BaPbZr2O6 [R3, #146]
functional: PBE
calculated direct band gap: 3.56 eV

Dy4Te3S4 [C2/m]
functional: HSE06
remark: 4f levels left out
calculated direct band gap: 2.14 eV

KBiSCl2 [P2_1/m, #11]
functional: HSE06
calculated direct band gap: 2.46 eV

TlScCr2O8 [P-3m1]
functional: HSE06
calculated direct band gap: 3.72 eV

CsRbP3 [Fmmm, #69]
functional: HSE06
calculated direct band gap: 1.40 eV

Cs3LiSn4 [Cmcm]
functional: HSE06
calculated direct band gap: 1.32 eV

CeGd2NpO6 [Pm]
functional: r2SCAN
calculated direct band gap: 0.68 eV

KAuO2 [Pmmm, #47]
functional: HSE06
calculated direct band gap: 3.52 eV
density: 6.83 g cm⁻³
energy relative to the most stable decomposition products: 27 meV/atom
measured: density 7.06 g/cm³ (X-ray powder diffraction)

MgCdS2 [P3m1]
functional: HSE06
calculated direct band gap: 3.06 eV

AcCuMgS3 [P21/m]
functional: HSEsol
calculated direct band gap: 1.99 eV
density: 5.51 g cm⁻³
energy relative to the most stable decomposition products: 32 meV/atom

CsAgO2 [Cmcm, #63]
functional: HSE06
calculated direct band gap: 3.06 eV

Na2S [Pnma]
functional: r2SCAN
calculated direct band gap: 2.90 eV

BaPb2I6 [R-3m, #166]
functional: HSE06+D3
calculated direct band gap: 2.94 eV
density: 5.65 g cm⁻³
energy relative to the most stable decomposition products: 60 meV/atom

RbCd4S4Cl [P3m1, #156]
functional: HSE06
calculated direct band gap: 2.36 eV

RbTlBr3 [C2/m, #12]
functional: HSE06
calculated direct band gap: 2.64 eV

RbAuTe2 [P4/mbm]
functional: HSE06
calculated direct band gap: 1.70 eV

Na2SiO3 [Cmc21]
functional: HSE06
calculated direct band gap: 6.06 eV

hexagonal LaBr3 [P63/m]
functional: HSE06
calculated direct band gap: 4.65 eV
measured: band gap 5.9 eV

Cs2FeH5 [Cm, #8]
functional: HSE06
calculated direct band gap: 2.34 eV

LiCuO [I4/mmm, #139]
functional: HSE06
calculated direct band gap: 2.97 eV

KNaSO4 [P-3m1]
functional: HSE06
calculated direct band gap: 7.28 eV

RbTaF6 [Fm-3m, #225]
functional: HSE06
calculated direct band gap: 8.79 eV

Ca2FeO3Cl [P4/nmm, #129]
functional: r2SCAN
calculated direct band gap: 1.95 eV
measured: band gap 2.19 eV (ellipsometry)

CuAlSi2N4 [I-4, #82]
functional: HSE06
calculated direct band gap: 4.13 eV